Simulation summary

compound	symmetry	case	expt.	method	result
(100) Ag3Sn surface	No. 44	4.7 Å thick film	-	r²SCAN	mean distance to the nearest neighbour 2.842 Å; distance between the film's outermost nuclei 3.362 Å; shortest distance between two atoms 2.810 Å
(101) alpha-FeSi2 surface	-	9.5 Å thick film	FeSi2 (Cmce): work function 4.7 eV (film, ultraviolet photoelectron spectroscopy)	PBEsol	work function 4.62 eV
Nb3WS8	No. 8	neutral B in an interstitial position, 36 atoms/cell	-	rVV10	largest shift of a host atom 0.156 Å
LaZrNi4Ga2	No. 187	Sn replacing Ga, sublattice concentration 1/8	-	PBEsol	density of states within about 0.4 eV of the Fermi level 0.702 states/eV per atom
tetragonal zircon BiVO4	I41/amd	-	-	HSE06	calculated band gap 3.72 eV
(100) TiTaSb surface	No. 139	8.0 Å thick film	-	PBEsol	surface energy 1.82 J/m²
Ba2RuSnO6	No. 225	neutral O vacancy, 30 atoms/cell	-	PBEsol	mean outward shift of the defect site's first shell of neighbours -0.047 Å; largest shift of a host atom 0.175 Å
BaNiCu2	R-3m	(11-20) surface, 6.2 Å film	-	PBEsol	work function 3.26 eV